Task: estimate the PBE result for Ca$_{2}$ZrTiO$_{6}$ (#25).
Answer: theoretical band gap 3.0 eV

In experiments on Cs2TeCl6 (Fm-3m), the optical gap is 3.15 eV (powder, 300 K, UV-vis absorption).
Task: estimate the GW (G0W0@PBE) result for vacancy-ordered double perovskite cesium tellurium chloride.
Answer: theoretical band gap 4.2 eV

Task: estimate the GW (G0W0@PBE) result for CsAu3Se2 (P-3m1) (-1.5% biaxial strain in the (10-10) plane).
Answer: theoretical band gap 1.9 eV

Task: estimate the HSEsol result for GaAlAs$_{2}$ (#160).
Answer: theoretical band gap 1.8 eV

When Si0.5Ge0.5 (alloy, amorphous) is measured, the optical gap is 1.45 eV (film, hydrogenated a-Si,Ge:H, about 50 at.% Ge, glow discharge, Tauc plot).
Q: What does PBE0 give for SiGe (#186)?
A: The theoretical band gap is 1.7 eV.

Task: estimate the PBE+D3(BJ) result for HfPtS4 (P2/m) (+1.5% uniaxial strain along [100]).
Answer: theoretical band gap 0.7 eV

Q: What does RPBE give for Ba$_{2}$LaNbO$_{6}$ (#12) ((001) plane strained biaxially by -1%)?
A: The theoretical band gap is 3.2 eV.

Q: What does PW91 give for TiWSe$_{2}$ (#164)?
A: The theoretical band gap is 0.0 eV.